DFT results

At the HSE06 level, Ag2CdCl4 (C2/m, #12) shows a calculated E_g (direct) of 3.369 eV.
According to CHGNet 0.3.0 (machine-learned potential), CsCl-type LuZn (-1.6% (001) biaxial strain) has a cell volume per atom of 21.3 Å³ per atom. When unstrained LuZn (Pm-3m) is measured, the volume is 21.27 Å³/atom (diffraction).
At the r2SCAN level, HfPdNiAl (F-43m, #216) shows a R(589 nm) of 37.99 %, a n at 589 nm of 2.707, an imaginary part of the refractive index at 589 nm of 1.929, a n at 193 nm of 1.972 and an imaginary part of the refractive index at 193 nm of 2.139.
At the AM05 level, ZrNbVN3 (Imm2, #44) shows a D(E) averaged from about 0.2 eV below to about 0.2 eV above E_F of 0.563 states/eV per atom, a spin polarization around the Fermi energy of 16.78 % and a highest spin magnetic moment among all atomic sites of 0.607 μ_B.
According to LDA, MgZrNi (P-62m) has a cell volume per atom of 16.3 Å³ per atom.
According to PBEsol, CdHg2ZnTe4 (R3m) (remark: without LO-TO splitting) has a top zone-centre optical mode of 179 cm⁻¹.
At the r²SCAN-L level, AgNiAl2 (Pmma) (remark: doubtful: it includes the strain energy of another functional's geometry) shows a heat of formation of -0.30 eV atom⁻¹.
At the PBEsol level, MoAu3 (Pmmn) shows a R(589 nm) of 50.91 % and an imaginary part of the refractive index at 589 nm of 2.873.
According to PBEsol, RhCo2Ir2Al5 (P4/mmm) (on the lattice of RhCo2Ni2Al5) has an elastic modulus C13 of 190.6 GPa, an elastic modulus C33 of 425.7 GPa, an elastic modulus C44 of 164.8 GPa, a highest spin magnetic moment among all atomic sites of 0.215 μ_B, a Poisson's ratio from the Hill-averaged bulk and shear moduli of 0.273 and a longitudinal acoustic velocity (polycrystalline average) of 6.738 km s⁻¹.
According to r2SCAN, LaYAl2O6 (R32, #155) has a cell volume per atom of 10.5 Å³ per atom.
At the HSE06 level, SrZn2YTe4 (P2/m, #10) shows a Debye temperature derived from elastic moduli of 158.0 K.
According to r²SCAN+D3(BJ), CuZnGaO3 (P3m1) has a heat of formation of -1.34 eV atom⁻¹.
At the PBEsol level, BiAsS (Pnma) shows a calculated energy gap of 0.00 eV.
According to r2SCAN, BaFe2Ga5 (Immm, #71) has a D(E) averaged from about 0.2 eV below to about 0.2 eV above E_F of 0.504 states/eV per atom, a spin polarization around the Fermi energy of -41.81 %, an isotropic shear modulus μ (Hill approximation) of 34.12 GPa, a Young's modulus (Voigt–Reuss–Hill average) of 85.69 GPa, a highest spin magnetic moment among all atomic sites of 2.391 μ_B and a Poisson's ratio from the Hill-averaged bulk and shear moduli of 0.256.
At the PET-MAD-S 1.6 (machine-learned potential) level, KAlSe2 (I4/mcm) shows an isotropic shear modulus μ (Hill approximation) of 19.28 GPa, a Young's modulus (Voigt–Reuss–Hill average) of 46.97 GPa, an elastic modulus C11 of 47.32 GPa, an elastic modulus C12 of 15.27 GPa, an elastic modulus C13 of 9.93 GPa and an elastic modulus C33 of 92.52 GPa.
According to RS-DDH, C13H10N4Te5 (C2, #5) has a calculated E_g (direct) of 2.620 eV.
At the rVV10 level, C4H4I2ZnN2 (Imma) shows a bulk modulus B_0 of 18 GPa.
According to OFR2, KAgPtF6 (P312, #149) (biaxially strained by +2% in the (0001) plane, cell otherwise fixed) has a strain energy E_s of 3.341 meV/atom and an avg. in-plane stress (+ = tension) of 1.886 GPa.
At the rVV10 level, Co3AuAl4 (P3m1) shows a cell volume per atom of 14.2 Å³ per atom.
At the PBEsol level, FeNi7B4 (Cmm2, #35) (+3% shear, axes [001] and [010]) shows an average nearest-neighbor distance ⟨d_NN⟩ of 2.101 Å, a shortest Ni nearest-neighbour distance of 2.091 Å and a maximum distance from Ni to its first-shell neighbors of 2.700 Å.
According to PBEsol, Al4SnGeTe2 (I-4, #82) (+2.4% strain along [110], no Poisson relaxation) has an electron effective mass m* of 0.13 m_0.
According to PET-OMat-S (machine-learned potential), HgTiPt6 (P4/mmm, #123) has an elastic modulus C44 of 70.01 GPa, a Poisson's ratio from the Hill-averaged bulk and shear moduli of 0.359, a longitudinal acoustic velocity (polycrystalline average) of 3.907 km s⁻¹, a transverse acoustic velocity v_T in polycrystalline form of 1.835 km s⁻¹ and a Debye temperature derived from elastic moduli of 243.7 K.
At the SevenNet-0 (machine-learned potential) level, Mg2Cd3SeTe4 (I4mm) shows a cell volume per atom of 27.1 Å³ per atom.
According to r²SCAN-L, AgCu3Zn4 (P4/mmm, #123) ([001] axis strained uniaxially by -0.75%) has a D(E) averaged from about 0.2 eV below to about 0.2 eV above E_F of 0.241 states/eV per atom.
At the WC level, RbScS2 (P63/mmc) (on the lattice of CsScS2) shows an electron effective mass m* of 0.72 m_0.
At the PBEsol+SOC level, LaCoAs (I41md, #109) shows a D(E) averaged from about 0.2 eV below to about 0.2 eV above E_F of 1.034 states/eV per atom.
At the r2SCAN level, Cs2PtCl4IBr (I4mm, #107) shows a heat of formation of -1.41 eV atom⁻¹.
At the LDA level, TaCrAl6 (P4/mmm, #123) shows a cell volume per atom of 14.5 Å³ per atom.
At the SevenNet-0 (machine-learned potential) level, HfIrAg (Cmcm) (remark: doubtful: it relaxed to a cell whose proportions differ from the given one's by over 8%) shows a lowest q = 0 optical phonon frequency ν_opt (minus sign if imaginary) of 20.77 cm⁻¹.
At the PBEsol level, La4SnTeSe2 (I4/mmm, #139) shows a unit cell dimension a of 6.241 Å, a cell length c of 12.53 Å, a crystallographic density D_x of 6.534 g/cc and an average nearest-neighbor distance ⟨d_NN⟩ of 3.118 Å.
According to r2SCAN, RuIn3 (P42/mnm, #136) (+1.5% (110) biaxial strain) has a cell volume per atom of 23.0 Å³ per atom.
According to LDA, PbSnZnSe3 (Imm2, #44) has a D(E) averaged from about 0.2 eV below to about 0.2 eV above E_F of 0.091 states/eV per atom.